Calculated properties

According to HSE06, SrSi in Pnma (remark: doubtful: it includes the strain energy of another functional's geometry) has a formation energy of -0.48 eV per atom. Measurements on SrSi (Cmcm) find a formation enthalpy of -103.4 kJ/mol (powder, 298 K, Knudsen effusion mass spectrometry and weight loss).
According to PBEsol, Ta2HfSi2C5 in P3m1 has a formation energy of -0.01 eV per atom.
At the HSE06 level, monoclinic Ga6P3NSb2 in Cm shows a formation energy of -0.23 eV per atom.
At the PBEsol level, cubic MgScAu2 intermetallic in Fm-3m shows a formation energy of -0.76 eV per atom.
At the TM level, ZrPtGe in P-6m2 shows a formation energy of -1.01 eV per atom.
At the PET-MAD-S 1.6 (machine-learned potential) level, monoclinic Rb2SrSnPbSe4 in Cm shows a formation energy of -1.25 eV per atom.
According to r²SCAN+D4, Sr3GaPO3 in P63/mmc has a formation energy of -2.12 eV per atom.
According to vdW-DF-cx, PtIn2 in I4/mcm has a formation energy of -0.39 eV per atom.